crystal, symmetry, measured, method, calculated band gap with spin-orbit coupling [eV]
Cu₂Au₂Bi intermetallic, P4/mbm, -, r²SCAN, 0.00
LaPt₂CuGa intermetallic, I-4m2, -, r²SCAN, 0.00
scandium iridium germanide (ScIrGe), P4/nmm, -, r²SCAN, 0.00
KTlPo2, I4/mcm, -, r2SCAN+rVV10, 0.00
CrTeSe, P2₁/m, -, r2SCAN+rVV10, 0.00
aluminum thorium iodide (AlThI), P-3m1, -, r2SCAN+rVV10, 0.00
Ti2NbBi, P4/mmm, -, r²SCAN, 0.00
hafnium zirconium phosphide (HfZr₂P), Cmcm, -, r²SCAN, 0.00
Mg12Ga6Sn, R-3, -, r²SCAN, 0.00
Ta₆RuRh intermetallic, I4/mmm, -, r²SCAN, 0.00
ScHf₄Co₅ intermetallic, P4/mmm, -, r²SCAN, 0.00
BiSb2Se4, Cmcm, -, HSE, 0.00
Mg₄Pd₅Au intermetallic, P4/mmm, -, r²SCAN, 0.00
TiTeSe, P3m1, -, HSE, 0.00
TaV5Rh2, P-4m2, -, r²SCAN, 0.00
NiRhBi₂ intermetallic, P-3m1, -, r²SCAN, 0.00
barium indium phosphide (BaInP), Pnma, -, HSE, 0.00
Cu3Bi, Pm-3m, -, HSE, 0.00
tantalum nickel arsenide (TaNiAs₂), Pnma, -, r²SCAN, 0.00
La₃YBi₄ intermetallic, Cmmm, -, HSE, 0.00
ytterbium cadmium germanide (YbCdGe), P-62m, -, r²SCAN, 0.00
sodium platinum hydride (Na₂PtH₂), I4/mmm, -, r²SCAN, 0.00
rhodium gold silicide (Rh₂AuSi), P4/mmm, -, r²SCAN, 0.00
mercury tin selenide (HgSnSe), P3m1, -, HSE, 0.00
Sc₄MgHf₂ intermetallic, R-3m, -, r²SCAN, 0.00
strontium iridium oxide (Sr₂IrO₄), I4/mmm, Sr2IrO4 (I41/acd): band gap 0.24 eV, r²SCAN, 0.00
ordered Hf₀.₂₅Zr₀.₇₅Al₂, P3m1, -, r²SCAN, 0.00
magnesium silver antimonide (MgAgSb), Pnma, MgAgSb (I-4c2): band gap 0.16 eV (estimate from experiment), r²SCAN, 0.00
strontium platinum bromide (Sr₂PtBr), P2₁/m, -, HSE, 0.00
La₂IrAg intermetallic, Pnma, -, r²SCAN, 0.00
Ru₂Rh₉Pt intermetallic, P4/mmm, -, r²SCAN, 0.00
YAu₂Al₃ intermetallic, P6/mmm, -, r²SCAN, 0.00